SrZnO2 in R-3m by PBEsol => computed smallest direct gap 3.032 eV [experiment: SrZnO2 (Pnma): band gap = 3.95 eV (nanostructure, optical absorption edge)]